Computed values

According to OFR2, Heusler Ni2HfAl has a net moment of 0.00 μB/atom.

At the HSE06+D3 level, HgIn2Se4 (I-4) shows a calculated band gap of 1.47 eV. Measurements on it find a band gap of 1.45 eV.

According to r2SCAN meta-GGA, full-Heusler Ru2VSi has a lattice constant a of 5.903 Å.

At the r2SCAN, harmonic level, Ba2CuTeO6 (#12) (remark: with Born charges and ε∞ in PBEsol+U) shows a highest phonon at Γ with LO-TO splitting of 707 cm⁻¹.

According to r2SCAN-L, γ-Ge3N4 (Fd-3m) has a calculated band gap of 2.26 eV.

At the PBE0 level, AsSeI (#14) (remark: it relaxed far from the starting structure) shows an energy of formation of -0.18 eV/atom.

According to DFT (PBE), rock-salt KF has a highest phonon at Γ with LO-TO splitting of 301 cm⁻¹ and a LO phonon at Γ of 301 cm⁻¹. As measured, it has a zone-centre LO phonon of 326 cm⁻¹ (cubic).

According to OFR2, rock-salt VN has a spin moment of V of 0.00 μB.